Computed values

[PBE] trigonal Ge3S2Se [P-3m1]: G_VRH = 46.32 GPa, polycrystalline Young's modulus (Hill) = 110.8 GPa, elastic modulus C11 = 118.5 GPa, elastic modulus C12 = 25.26 GPa, elastic modulus C13 = 38.89 GPa, elastic modulus C33 = 104.8 GPa
[LAK] trigonal Na4PNF2 [P3m1]: electronic DOS in a window of about ±0.2 eV centered on the Fermi energy = 0.190 states/eV per atom
[PBE] L12 NiPt3 [Pm-3m], -1.2% (110) biaxial strain: magnetization M = 0.00 μB/atom
[r2SCAN] SnGeO4 [I41md], +1.5% biaxial strain in the (001) plane: calculated bandgap = 1.64 eV
[rigid-ion Morse (force field)] tetragonal ordered Mg0.25Zn0.75O [I-42m], +1.5% (100) biaxial strain: strain energy per atom = 1.111 meV/atom, direction-averaged in-plane stress σip (positive for tension) = 0.963 GPa
[HSE06] hexagonal WSnS4 [P-6m2] (remark: doubtful: the step to a band edge, which was taken from another method's bands, may not hold here): calculated smallest direct gap = 1.732 eV
[EAM (force field)] cubic Ti3Cu [Pm-3n]: compression modulus = 96 GPa
[MS2] triclinic ordered Sn0.25Si0.25Ge0.5O2 [P-1], +0.5% (001) biaxial strain: V/N = 9.7 Å³/atom
[MACE-MPA-0 (machine-learned potential)] rhombohedral ordered Sc0.5Al0.5N [R-3m], -0.5% (10-10) biaxial strain: V/N = 9.9 Å³/atom
[LDA] rhombohedral CuSnSb2 [R3m]: ΔHf = 0.13 eV/atom
[PBE+SOC] hexagonal LiBr [P63/mmc], -1% (10-10) biaxial strain: strain energy per atom = 0.742 meV/atom, direction-averaged in-plane stress σip (positive for tension) = -0.562 GPa
[PBEsol] trigonal C5Si [P3m1], +1.5% (0001) biaxial strain: reciprocal of the direction-averaged inverse hole effective mass = 0.519 mₑ, strain energy per atom = 7.598 meV/atom, direction-averaged in-plane stress σip (positive for tension) = 11.20 GPa
[r2SCAN] monoclinic Pb2ZrSnSe6 [Cm]: ρ = 5.387 g/cm3, average nearest-neighbor distance ⟨dNN⟩ = 2.595 Å, a = 13.14 Å, lattice parameter b = 8.640 Å, unit-cell edge length c = 6.030 Å, lattice angle β of the conventional cell = 98.64 degrees
[r²SCAN+D3(BJ)] orthorhombic PHF2 [P212121], +1% (001) biaxial strain: V/N = 12.4 Å³/atom
[rev-vdW-DF2] rhombohedral SrSnS3 [R3m]: ΔHf = -0.93 eV/atom
[PBEsol] beta-GaN: V/N = 11.8 Å³/atom; vs observed: GaN (P63mc): volume 11.52 Å³/atom (diffraction)